| Crystal | Symmetry | Case | Method | Remark | Result | experiment |
|---|---|---|---|---|---|---|
| ScCu₆O₈ | Fm3̄m | - | DFT (r2SCAN) | - | V/N 12.5 A^3/atom | - |
| Bi₃Au₂Pd | P6₃mc | - | DFT (r2SCAN) | - | total magnetic moment per atom 0.00 μB per atom | - |
| SnEu₃I₈ | P3̄m1 | - | r²SCAN+rVV10 | the magnetic order is undecided | maximum magnetic moment on an individual atom 6.93 μB; saturation magnetisation μ_0M_s 0.48 T; energy of the lowest non-ferromagnetic order relative to the ferromagnetic state 0.0 meV per magnetic atom | - |
| Ru₂CaSiAs | P4/nmm | - | r²SCAN+rVV10 | - | total magnetic moment per atom 0.00 μB per atom | - |
| RbTaF6 | R-3 | - | an optimally tuned hybrid (PBE-based) | - | tuned SR EXX fraction 42.3 %; Wannier function spread (tuning orbital) 0.65 Å² | - |
| NiYAs | P6₃/mmc | - | DFT-PBE | - | total magnetic moment per atom 0.00 μB per atom | - |
| CoCrO₅As | C2/c | - | a study of an altermagnet's splitting in HSE06 (with r²SCAN's k-mesh correction) | - | average altermagnetic spin splitting (HSE06) 0.086 eV | - |
| Nb3SnH | P42/mmc | element: H | DFT (r2SCAN) | - | E_hull after complete H extraction -69 meV/atom | - |
| CoSr₂O₃Cl | I4mm | - | r²SCAN+U | - | V/N 16.9 A^3/atom | CoSr2O3Cl (P4/nmm): volume 15.22 Å³/atom (diffraction) |
| AlSb₂O₆ | P4₂/mnm | - | DFT (r2SCAN) | - | V/N 11.3 A^3/atom | - |
| Al₂O₂ClF | P2₁/m | - | r²SCAN+rVV10 | - | D_calc 2.98 g/cc; cohesive energy 5.64 eV/atom | - |
| HfCu₃NaSe₄ | P4̄3m | - | hybrid DFT (HSE06) | - | calculated bandgap 2.51 eV | - |
| B2 OsHf | - | - | DFT-PBE | - | E_form -0.66 eV/atom | formation enthalpy -93.4 kJ/mol |
| Cs2TlTaS4 | Aem2 | - | r²SCAN+rVV10 | - | total magnetic moment per atom 0.00 μB per atom | - |
| Cu₂KF₆ | I4₁/amd | - | DFT (r2SCAN) | - | D_calc 3.63 g/cc; energy above the convex hull of competing phases 8 meV/atom; cohesive energy 3.64 eV/atom; D(E_F) 0.14 per eV per atom | - |
| Bi₂TeI | R3̄m | - | rev-vdW-DF2 | - | calculated bandgap 0.00 eV | - |
| HfRb₂OF₄ | C2/m | - | DD-r²SCANH with spin-orbit coupling | - | offset of the lowest direct gap above the band gap computed with DD-r²SCANH 0.02 eV | - |
| Ti₂Hf₂SbAs | P4mm | - | DFT (r2SCAN) | - | D_calc 9.64 g/cc; cohesive energy 5.36 eV/atom; D(E_F) 0.582 per eV per atom | - |
| PtCaF₆ | R3̄ | - | r²SCAN+rVV10 | - | V/N 13.9 A^3/atom | volume 14.64 Å³/atom (diffraction) |
| I₂O₅ | P1̄ | - | r²SCAN+D3 | - | V/N 16.0 A^3/atom | - |
| HgEu₂O₄ | C2/m | - | DFT (r2SCAN) | - | compression modulus 46 GPa | - |
| PbAuK | P6₃/mmc | - | DFT (r2SCAN) | - | D_calc 8.37 g/cc; energy above the convex hull of competing phases 151 meV/atom; cohesive energy 2.56 eV/atom; D(E_F) 0.48 per eV per atom | - |
| NaYVO4 | P-421m | - | hybrid DFT (HSE06) | - | total magnetic moment per atom 0.00 μB per atom | - |
| Be₃Ti₂P | P6₃/mmc | spin polarisation off | DFT (r2SCAN) | - | V/N 11.0 A^3/atom | - |